| formula | symmetry | system | functional | calculated direct band gap [eV] | measured |
|---|---|---|---|---|---|
| galena (PbS) | Fm-3m | at 1 GPa | GW (G0W0 from PBE) | 0.690 | PbS (rocksalt, Fm-3m) at ambient pressure: smallest direct gap 0.41 eV (300 K, direct) |
| Al₅C₃N | P6₃/mmc, No. 194 | +2% uniaxial strain along [0001], other dimensions held | PBE0@PBE | 3.824 | - |
| InAlPAs | Pm | +3% uniaxial strain along [010] | HSE06@PBE | 1.623 | - |
| Na3SbO4 | P-43n | +2% biaxial strain in the (111) plane | HSE06@PBE | 4.039 | - |
| geikielite (MgTiO3) | R-3 | - | DFT (PBEsol) | 3.609 | band gap 3.7 eV (298 K) |
| barium strontium zirconium oxide (BaSrZr₂O₆) | Cmmm, No. 65 | - | revPBE | 3.487 | - |
| InGaSSe | P6̄m2, No. 187 | - | PBEsol+D3(BJ) | 0.565 | - |
| tetragonal strontium hafnate | - | - | HSE06 hybrid DFT | 5.769 | SrHfO3 (Pnma): band gap 6.1 eV (film, spectroscopic ellipsometry) |
| wurtzite copper(I) chloride | - | - | GW (G0W0 from LDA) | 1.543 | CuCl (F-43m): band gap 3.35 eV (298 K, direct) |
| GaBP2 | R3m | +2% biaxial strain in the (0001) plane | DFT-LDA | 0.975 | - |
| ZrGe3O8 | Cm | - | DFT (PBEsol) | 2.870 | - |
| CsBaI3 | Pm-3m | - | B3PW91 | 4.925 | - |
| Ba2STe | R-3m | +0.75% biaxial strain in the (0001) plane | WC | 1.903 | - |
| scandium lead niobium oxide (ScPb₂NbO₆) | Amm2, No. 38 | +2% biaxial strain in the (001) plane | PBE0 | 4.465 | unstrained ScPb2NbO6 (alloy, Pm-3m): band gap 3.2 eV (optical absorption edge) |
| PbSc2B2O7 | R32 | - | HSE03 | 5.400 | - |
| wurtzite AlSb | P63mc | - | GW (G0W0 from PBE) | 1.627 | AlSb (F-43m): smallest direct gap 2.2 eV (Gamma-point gap) |